Simulation summary

Q: What does SevenNet-0 (machine-learned potential) give for Sc2Ni8ZnAu [P-4m2] (1 + 1 superlattice)?
A: The volume per atom is 13.1 Å^3/atom.

Q: What does r2SCAN+rVV10 give for RbF (rubidium fluoride) [Cmcm, no. 63]?
A: The volume per atom is 20.2 Å^3/atom.
When RbF (Fm-3m) is measured, the volume is 22.43 Å³/atom (diffraction).

Task: estimate the PBEsol result for Sc₃Ru₂Fe intermetallic [Cmmm, no. 65].
Answer: heat of formation -0.35 eV per atom

Q: What does LDA give for HfIrSi [Pnma] (remark: doubtful: it includes the strain energy of another functional's geometry)?
A: The heat of formation is -1.17 eV per atom.

Q: What does PBEsol give for KAu2P [I-42d]?
A: The hole effective mass (harmonic mean over directions) is 0.183 m0.

Task: estimate the MN15 result for ordered Mg₀.₂₅Cd₀.₂₅Zn₀.₅Se [Pmm2, no. 25].
Answer: calculated bandgap 3.34 eV

Task: estimate the r2SCAN-L result for YCoFeSiGe [P-4m2] (1 + 1 superlattice).
Answer: DOS within ~0.4 eV of E_F 0.583 states/eV per atom

Task: estimate the PBEsol+DMFT result for a freestanding sheet of PSe₂Ti₂.
Answer: largest paramagnetic-state d-shell local moment at long times 0.099 μ_B, max. instantaneous d moment 1.546 μ_B and QP mass enhancement 1.127

Task: estimate the PET-OMAD-S (machine-learned potential) result for Al6BiSbTe4 [P4/nmm] (2 + 2 superlattice).
Answer: bulk elastic modulus 58 GPa

Q: What does r²SCAN give for GeO₂V [R3̄m, no. 166]?
A: The volume per atom is 12.1 Å^3/atom.

Task: estimate the MACE-MPA-0 (machine-learned potential) result for TaAu₃Zn₂ intermetallic [P4/mmm, no. 123].
Answer: elastic tensor component C44 57.33 GPa, max. Γ phonon freq. (computed cell) 155.8 cm⁻¹, ν_H 0.382, speed of sound (longitudinal, polycrystalline) 3.461 km/s, polycrystalline shear wave velocity 1.514 km/s and Debye temperature from elastic constants 199.9 K

Task: estimate the r²SCAN result for ordered Zr₀.₅Ti₀.₅Si₂ [C2/m, no. 12] (superlattice with 2/2 periodicity).
Answer: DOS within ~0.4 eV of E_F 0.272 states/eV per atom